Computed values

TiCa2O4 (P4_122), +0.5% strain applied along the [001] axis by DFT-r2SCAN => volume 13.6 Å³ per atom
Pb4SSe2Te (C2/m), ε_biax = +1.5% in the (001) plane by DFT-PBEsol => volume 29.4 Å³ per atom
GaY (Cmcm), +1% strain applied along the [100] axis by PET-OMAD-S (machine-learned potential) => volume 23.2 Å³ per atom; vs observed: unstrained GaY (Cmcm): volume = 23.79 Å³/atom (diffraction)
Zr3Ba4O10 (I4/mmm), at a pressure of 4 GPa by SevenNet-l3i5+D3(BJ) (machine-learned potential) => volume 15.6 Å³ per atom
SnGa2Rh2 (P-3m1) by DFT-r2SCAN => volume 16.9 Å³ per atom
Al7AsSb6 (I-4m2) by DFT-r2SCAN => volume 28.5 Å³ per atom
Pd6TaSb (P4/mmm) by MACE-MPA-0 (machine-learned potential) => volume 16.3 Å³ per atom
B2 MgAg (Pm-3m) by DFT-PBEsol => volume 17.7 Å³ per atom; vs observed: volume = 16.85 Å³/atom (diffraction)
MAX-phase GaV2C, ε_biax = -1% in the (0001) plane by DFT-PBEsol => volume 11.4 Å³ per atom
LaAlTiO5 (C2/c) by DFT-r2SCAN => volume 12.5 Å³ per atom
WNb3ZrN5 (Imm2) by PET-OMat-S (machine-learned potential) => volume 11.1 Å³ per atom
Ca3AsClBr2 (P4/mmm) by DFT-PBEsol => volume 28.0 Å³ per atom
CoMnB2 (Pmc2_1), at a pressure of 6 GPa by DFT-PBEsol => volume 7.7 Å³ per atom
BiNiBa4O8 (Cmmm), +4.5% strain applied along the [001] axis by MACE-MPA-0 (machine-learned potential) => volume 17.5 Å³ per atom
C21H12OSe2 (P2/c) by HSE06+D3(BJ) (remark: doubtful: the cells may differ in a second way, such as a distortion that only some of them made, so their differences needn't come from the stated change) => volume 10.8 Å³ per atom
ScBi4LaO9 (Cm) by DFT-PBEsol => volume 15.2 Å³ per atom
Li2HgSiSe4 (Aem2) by DFT-HSE06 => volume 24.4 Å³ per atom
Ru8Si (I4/mmm) by PET-OMat-S (machine-learned potential) => volume 13.7 Å³ per atom
TlF (Fm-3m) by DFT (LDA) => volume 19.6 Å³ per atom; vs observed: TlF (Pma2): volume = 20.52 Å³/atom (diffraction)
SnAl2BaO6 (P4/mmm), at a pressure of 12 GPa by BEEF-vdW => volume 10.4 Å³ per atom
C20H14N2S6 (P2_1/c), at a pressure of 1.5 GPa by PET-MAD-S 1.6+D3(BJ) (machine-learned potential) => volume 10.6 Å³ per atom; vs observed: C20H14N2S6 (P21/c) at ambient pressure: volume = 12.11 Å³/atom (271 K, diffraction)
LaIrAl6 (P4/mmm) by DFT-r2SCAN => volume 19.4 Å³ per atom
Au6LaSi2 (P4/mmm) by DFT-PBEsol => volume 18.1 Å³ per atom
TiScSrBaO6 (F-43m) by DFT-r2SCAN => volume 13.2 Å³ per atom
CuNi5 (P-6m2), ε_biax = +0.75% in the (0001) plane by MEAM (force field) => volume 11.2 Å³ per atom
SnInMgSb (P4mm), +1.5% strain applied along the [001] axis by PET-MAD-S 1.6 (machine-learned potential) => volume 25.6 Å³ per atom
W3Ti5C2N2 (C2) by PET-OMat-S (machine-learned potential) => volume 12.7 Å³ per atom
Pt3SnTe8 (P-3m1), ε_biax = +1% in the (0001) plane by r²SCAN+D3(BJ) => volume 26.3 Å³ per atom
AsTe2 (R-3m) by DFT (LDA) => volume 27.0 Å³ per atom
CrBO4 (I-4) by r²SCAN+rVV10 => volume 11.9 Å³ per atom
AlPd7 (I4/mmm), ε_biax = -1.6% in the (001) plane by DFT-PBEsol => volume 14.2 Å³ per atom
weberite CrNiNa2F7, ε_biax = -1% in the (001) plane by DFT-PBEsol => volume 12.1 Å³ per atom; vs observed: unstrained CrNiNa2F7 (Imma): volume = 12.37 Å³/atom (diffraction)